We ran SevenNet-0 (machine-learned potential) on ordered Hf$_{0.5}$Ti$_{0.5}$O$_2$ in I4$_1$md and found that its average volume per atom is 12 Å³ per atom.
We ran DFT (PBEsol) on Ga$_2$GeMgN$_4$ in I$\bar{4}$ and found that its C$_{33}$ is 252.2 GPa and its C$_{44}$ is 134.7 GPa.
We ran PET-OMAD-S (machine-learned potential) on wurtzite indium antimonide in P6$_3$mc (biaxial ε$_∥$ = -2%, (0001) plane) (remark: without LO-TO splitting) and found that its maximum zone-center phonon frequency (no LO-TO splitting) is 180 cm⁻¹. As measured, unstrained InSb (zinc blende, F-43m) has a highest zone-centre phonon of 180 cm⁻¹ (Raman spectroscopy).
We ran RPBE on NbRh$_3$ in Pm$\bar{3}$m and found that its average volume per atom is 15 Å³ per atom. In the lab, it shows a volume of 14.34 Å³/atom (diffraction).
When germanium-III (+2.4% axial strain in the [110] direction) is calculated with DFT (PBE) (remark: doubtful: the k-points may have missed a band edge, or a crossing of bands), the computed band gap is 0.2 eV.
We ran DFT (PBEsol) on HfSiO in P4/nmm and found that its computed band gap is 0.0 eV.
When B$_4$N$_3$P in R$\bar{3}$m (sheared by +1.5% between the [1$\bar{1}$00] and [11$\bar{2}$0] axes) is calculated with GFN1-xTB (tight binding), the total energy per atom referenced to zero strain is 1.252 meV atom⁻¹ and the shearing stress is 2.460 GPa.
When Mo$_3$NbS$_4$Se$_4$ in P3m1 (biaxial ε$_∥$ = +4.5%, (0001) plane) is calculated with PBE+D2, the electronic density of states near the Fermi level (within about 0.4 eV) is 0.248 states/eV per atom.
We ran HSE06@PBE on MgN$_4$Si$_2$Zn in P2$_1$ (-4.5% axial strain in the [001] direction) and found that its computed band gap is 5.2 eV.
When orthorhombic ZnSiN2 in Pna21 (+0.5% biaxial strain in the (001) plane) is calculated with SevenNet-l3i5 (machine-learned potential), the average volume per atom is 11 Å³ per atom.
We ran DFT (PBE) on SnSiO4 in P21 (remark: doubtful: it includes the strain energy of another functional's geometry) and found that its formation energy is -2.0 eV atom⁻¹.
When alpha-quartz germanium dioxide is calculated with HSEsol, the computed band gap is 5.0 eV. As measured, it has a band gap of 6.6 eV (hexagonal, quartz type).
When A15 Cr$_3$Ir is calculated with DFT-LDA (remark: doubtful), the electronic density of states near the Fermi level (within about 0.2 eV) is 1.414 states/eV per atom.
We ran r2SCAN meta-GGA on α-PbO2-type tin dioxide in Pbcn and found that its average volume per atom is 12 Å³ per atom. Experimentally, SnO2 (P42/mnm) has a volume of 11.92 Å³/atom (diffraction).
When N$_6$NbTa$_3$V$_2$ in P321 is calculated with PET-OMat-S (machine-learned potential), the average volume per atom is 11 Å³ per atom.
When O$_7$ScTi$_2$Y in C2 (-2% axial strain in the [100] direction) is calculated with DFT (PBEsol), the unit-cell edge length a is 6.382 Å, the cell parameter along the b axis is 9.212 Å, the c-axis lattice parameter is 5.215 Å, the D$_{calc}$ is 3.764 g/cc, the average nearest-neighbor distance is 1.886 Å and the shortest Sc–X distance (X in the first shell) is 2.066 Å.
We ran DFT (PBEsol) on stannite copper cadmium germanium selenide in I$\bar{4}$2m (biaxially strained by +1.5% in the (110) plane, cell otherwise fixed) and found that its total energy per atom referenced to zero strain is 4.420 meV atom⁻¹ and its average in-plane stress (tensile positive) is 2.121 GPa.
When SnPt2S3Se3 in P3m1 is calculated with DFT (PBEsol) (remark: doubtful: it includes the strain energy of another functional's geometry), the formation energy is -0.4 eV atom⁻¹.
When O$_5$VW in Pmm2 is calculated with DFT (PBE), the distance from V to its farthest first-shell neighbor is 1.766 Å.
We ran DFT (PBE) on Cs$_2$F$_6$Pb in Fm$\bar{3}$m and found that its m$_e$* is 1.21 m_0.
We ran DFT (PBE) on GaAlNAs in P3m1 (-1% biaxial strain in the (0001) plane) and found that its electronic density of states near the Fermi level (within about 0.2 eV) is 0.139 states/eV per atom, its total energy per atom referenced to zero strain is 1.683 meV atom⁻¹ and its average in-plane stress (tensile positive) is -1.675 GPa.
When Ge$_2$HfO$_8$Zr in Cm is calculated with WC (remark: doubtful: it includes the strain energy of another functional's geometry), the formation energy is -2.5 eV atom⁻¹.
When gallium nitride in P6$_3$/mmc is calculated with GW (G₀W₀@PBEsol), the computed smallest valence-to-conduction band gap at the same k-point is 2.051 eV. As measured, GaN (P63mc) has a band gap of 3.39 eV (bulk).
When AgCo in P$\bar{6}$m2 is calculated with DFT (PBE), the electronic density of states near the Fermi level (within about 0.2 eV) is 0.984 states/eV per atom, the ⟨v$_F$⟩ is 3.477 10⁵ m/s, the electron spin polarization in an energy window around E$_F$ is -69.76 % and the largest atomic spin magnetic moment is 1.888 Bohr magnetons.